Computed values

Formula	Symmetry	Case	Theory	Remark	Result	experimental value
NaMgSb	P4/nmm	under uniaxial strain of +1% in the [110] direction	GGA-PBEsol	-	lattice constant a 4.623 Å; lattice constant c 7.611 Å; density 3.452 g/cm³; mean distance to the nearest neighbour 2.980 Å; shortest distance from Na to its first shell of neighbours 3.162 Å; longest distance from Na to its first shell of neighbours 3.949 Å	unstrained NaMgSb (P4/nmm): a = 4.653 Å
Pt₃SSe₅	P31m	under uniaxial strain of +1.5% in the [112̄0] direction	HSE06+D3(BJ)	doubtful: it relaxed to a cell whose proportions differ from the given one's by over 8%	volume 19 Å³ per atom	-
ordered Na₀.₅Li₀.₅RuSe₃	C2	-	r2SCAN meta-GGA	-	density of states within about 0.2 eV of the Fermi level 0.220 states/eV per atom	-
Mg₃Zn₃S₂Se₄	P3m1	-	GGA-PBEsol	-	volume 23 Å³ per atom	-